DFT results

With r²SCAN, we obtain for LiMg2 (I4/mmm) (remark: −2.29 eV and −2.42 eV on other faces) an adsorption energy of Cl by r2SCAN of -2.62 eV.

Calculations on Ca3GaAs3 (Pnma) with a fit to the RPA's screening (on r2SCAN's bands) yield an inverse range of the screening of 1.20 Å⁻¹.

Calculations on MgTl$_{2}$F$_{8}$ (C2/m) with r2SCAN+rVV10 yield a net magnetic moment of 0.00 μB per atom.

With r²SCAN, we obtain for MgCaF$_{4}$ (C2/c) a shear modulus of 43 GPa and a Young's modulus of 111 GPa.

With r2SCAN+U, we obtain for FeBaKO$_{3}$ (Cmce) a formation energy of -2.19 eV per atom.

Calculations on a (0 0 1)-oriented BeHg$_{3}$Te$_{4}$ surface (I$\bar{4}$2m) with r2SCAN+rVV10 yield a surface energy of 0.30 J/m².

Calculations on CoDySi$_{2}$ (Cmcm) with r²SCAN yield a shear modulus of 67 GPa and a Young's modulus of 172 GPa.

Calculations on RuAl$_{16}$Ga$_{7}$In$_{8}$O$_{48}$ (C2) with r²SCAN (remark: the magnetic order is undecided) yield a net magnetic moment of 0.01 μB per atom.

With HSE06, we obtain for GaMgAgSe$_{3}$ (Cm) a calculated least direct gap of 1.36 eV and a calculated band gap with spin-orbit coupling of 1.29 eV.

With r²SCAN, we obtain for a (3 3 1)-oriented β-SiC surface (remark: may be polar) a surface energy of 3.73 J/m². Experimentally, SiC (phase not stated) has a mean surface energy of 2.8 J/m² (ceramic).

With r²SCAN, we obtain for a (10$\bar{1}$4)-oriented NiSnB$_{2}$O$_{6}$ surface (R$\bar{3}$) a surface energy of 1.04 J/m².

Calculations on cubic ZrBaO$_{3}$ (Pm$\bar{3}$m) with HSE06 yield a calculated least direct gap of 4.98 eV. Experiment gives it a smallest direct gap of 4.86 eV (cubic perovskite, UV-visible transmittance).

Calculations on IrBa$_{6}$O$_{2}$ (C2/c) with r2SCAN+rVV10 yield a density of 4.54 g/cm³, an energy above competing phases of 83 meV/atom, a cohesive energy of 4.24 eV/atom and a states at Fermi level of 0.46 per eV per atom.

Calculations on Cu16Mg7Sn8ReTe32 (I-42m) with r2SCAN+rVV10 yield a volume of 29.4 Å³ per atom.

With r2SCAN+rVV10, we obtain for a (0 0 1)-oriented Au$_{3}$GaN$_{20}$O$_{56}$ surface (P$\bar{1}$) a surface energy of 0.24 J/m².

Calculations on the H interstitial ($\mathrm{H_{i}}$) in ScBa$_{3}$Sb$_{3}$ (P2$_{1}$/c) with r2SCAN+rVV10, against HSE06's band edges yield a defect's deepest level, from the nearer band edge of 0.53 eV, a defect's donor level, below the conduction-band bottom of 1.06 eV, a defect's acceptor level, above the valence-band top of 0.53 eV and a formation energy of interstitial H⁺ at the valence-band top of 0.52 eV.

With r²SCAN, we obtain for Nb$_{2}$Si (I4/mcm) a bulk modulus of 200 GPa.

Calculations on ZnMg$_{4}$O$_{5}$ (C2/m) with r²SCAN yield an electrons' distance to the next band at their edge of 4.53 eV, a holes' least distance to the next band, among the states near their edge of 0.03 eV, a hole mass in the lightest direction of 0.94 mₑ, a hole mass in the heaviest direction of 3.70 mₑ, a distance from the holes' edge to the other spin's of 0.00 eV and a holes' distance to the next band at their edge of 0.38 eV.

Calculations on CrTiO$_{4}$H (Pmc2$_{1}$) with r2SCAN+U yield a largest atomic moment of 2.39 μB, a magnetisation of 0.00 T and a lead of parallel spins over the best other order of -6 meV per magnetic atom.

Calculations on InCdAgSe$_{3}$ (C222$_{1}$) with r2SCAN+rVV10 yield a density of 5.68 g/cm³, an energy above competing phases of 2 meV/atom and a cohesive energy of 3.10 eV/atom.

With r²SCAN, we obtain for the neutral Rh vacancy (VRh) in RhLaS$_{3}$ (Pnma) a change of the net moment by a vacancy of 1 μB.

With HSEsol, we obtain for InHg$_{2}$AgSe$_{4}$ (Cm) a formation energy of -0.40 eV per atom.

With r²SCAN, we obtain for the (10-11) surface of Fe6AlGe (R-3m) a surface energy of 1.99 J/m².

With r²SCAN, we obtain for Mg$_{2}$CaN$_{2}$ (P$\bar{3}$m1) a formation energy of -0.99 eV per atom.

Calculations on Si$_{6}$O$_{11}$(C$_{4}$H$_{10}$N$_{2}$)(OH)$_{2}$ (C2/c) (gap: HSE06, wavelength: 589, thickness: 500) with an independent-particle absorption spectrum (r2SCAN, shifted to HSE06's gap) yield a calculated height of the onset of absorption above the band gap of 1.27 eV, a refractive index at 589 nm of 1.48 and a birefringence at 589 nm of 0.011.

With r²SCAN, we obtain for a (1 1 $\bar{1}$)-oriented Al$_{2}$Li$_{2}$Se$_{3}$S surface (C2) a surface energy of 0.57 J/m².

With r²SCAN, we obtain for HfSrO$_{3}$ (Pnma) an electronic permittivity by r2SCAN of 4.08.

Calculations on a (2 2 1)-oriented Cs$_{3}$TeF surface (Pm$\bar{3}$m) with r2SCAN+rVV10 yield a surface energy of 0.35 J/m².

With r2SCAN+rVV10, we obtain for Ga$_{2}$Ag$_{2}$Te$_{3}$S (C2) a shear modulus of 17 GPa and a Young's modulus of 46 GPa.

With r²SCAN, we obtain for Mg$_{5}$Li$_{3}$GeSb$_{3}$ (R3m) a formation energy of -0.60 eV per atom.

With r²SCAN, we obtain for a (01$\bar{1}$2)-oriented In$_{2}$Co$_{3}$ surface (R$\bar{3}$m) a work function of 4.35 eV.

Calculations on RhNi$_{3}$Si$_{4}$ (Pm) with r2SCAN, from the Fermi surface yield a mean plasma frequency of 4.24 eV.